First-principles data

HfNb2O7 (hafnium niobium oxide) [Pa-3, no. 205], pressurized to 2 GPa
functional: PBEsol
remark: without LO-TO splitting
highest Γ-point phonon frequency: 1000 cm⁻¹

SrAg2GaSn [C2]
functional: PBEsol
remark: doubtful: it relaxed to a cell whose proportions differ from the given one's by over 8%
electronic density of states near the Fermi level (within about 0.4 eV): 0.427 states/eV per atom

Hf2Nb2NiPd [P4mm]
functional: rSCAN
electronic density of states near the Fermi level (within about 0.4 eV): 0.767 states/eV per atom

K3BiSe4 (potassium bismuth selenide) [Cmmm, no. 65]
functional: HSEsol
minimum optical phonon frequency ω_min at the Γ point (imaginary modes negative): 30.92 cm⁻¹

Al2Si2O7 [C2/m, no. 12]
functional: r2SCAN
enthalpy of formation: -3.08 eV atom⁻¹
measured: Al2Si2O7 (metakaolinite): formation enthalpy = -792.7 kcal/mol (298 K)

barium hexafluorostannate [R-3m, no. 166], +1% [11-20] uniaxial strain
functional: r2SCAN
V/N: 15.2 Å3/atom

Y3RuZn2 [P4/mmm]
functional: PBEsol
single-crystal elastic constant C33: 106.7 GPa
single-crystal elastic constant C44: 43.65 GPa
polarization-averaged intraband plasma energy: 4.423 eV
in-plane Drude plasma frequency: 4.678 eV
bare c-axis plasma frequency ωp,c: 3.865 eV
orientation-averaged ρλ product: 11.40 10⁻¹⁶ Ω m²

RbLiTeBr6 [P312]
functional: PBEsol+D3
remark: doubtful: it relaxed to a cell whose proportions differ from the given one's by over 8%
incompressibility: 17 GPa

CuAuSn intermetallic [I4/mmm, no. 139], +3% [110] uniaxial strain
functional: r2SCAN
V/N: 18.3 Å3/atom

Ti2PtNiGe2 (titanium platinum nickel germanide) [R3m, no. 160], +1% [0001] uniaxial strain
functional: PBEsol
minimum optical phonon frequency ω_min at the Γ point (imaginary modes negative): 110.2 cm⁻¹

cinnabar-type mercuric oxide, +1.6% [0001] uniaxial strain
functional: HSE06+D3
remark: doubtful: two programs disagree under rVV10
mean nearest-neighbour distance: 2.030 Å
shortest bond length from O to its first coordination sphere: 2.030 Å
longest O–X distance (X = first-shell neighbor): 2.030 Å

BaCaN4 (barium calcium nitride) [C2, no. 5]
functional: PET-OMat-S (machine-learned potential)
minimum optical phonon frequency ω_min at the Γ point (imaginary modes negative): 112.3 cm⁻¹

LaCu4In2 intermetallic [I4/mmm, no. 139], at the lattice parameters of LaPd4In2
functional: r2SCAN
electronic density of states near the Fermi level (within about 0.2 eV): 0.369 states/eV per atom

Pd8NiPt intermetallic [Cmmm, no. 65]
functional: EAM (force field)
incompressibility: 194 GPa

V2MoCr intermetallic [F-43m, no. 216]
functional: HSE06
calculated band-gap energy: 0.00 eV

Ta4NiCo intermetallic [I422, no. 97]
functional: optB88-vdW
electronic density of states near the Fermi level (within about 0.2 eV): 0.957 states/eV per atom

Ag2Cu3Zn intermetallic [P4/mmm, no. 123]
functional: HSE06
electronic density of states near the Fermi level (within about 0.2 eV): 0.247 states/eV per atom

Ruddlesden-Popper barium orthostannate
functional: PET-MAD-S 1.6 (machine-learned potential)
V/N: 16.4 Å3/atom
measured: volume = 16.17 Å³/atom (diffraction)

CaAl3 intermetallic [Fm-3m, no. 225]
functional: HSE06
remark: doubtful
electronic density of states near the Fermi level (within about 0.2 eV): 0.557 states/eV per atom
mean magnitude of the group velocity on the Fermi surface: 8.931 10⁵ m/s

AgGaGeSe4 [I-4, no. 82], +2.4% uniaxial deformation along [100], cell otherwise fixed
functional: PBEsol
minimum optical phonon frequency ω_min at the Γ point (imaginary modes negative): 49.37 cm⁻¹

KIrSe2 (potassium iridium selenide) [R3m, no. 160]
functional: MGGAC
direction-averaged hole mass mh (harmonic mean): 1.141 m0

CaB2SiS6 [P1, no. 1]
functional: HSE06
calculated band-gap energy: 3.74 eV

antimony tribromide [P-1, no. 2], pressurized to 3 GPa
functional: SevenNet-l3i5+D3(BJ) (machine-learned potential)
minimum optical phonon frequency ω_min at the Γ point (imaginary modes negative): 23.19 cm⁻¹

α-YSF [P4/nmm]
functional: HSE06
V/N: 16.1 Å3/atom
measured: YSF (P63/mmc): volume = 19.75 Å³/atom (diffraction)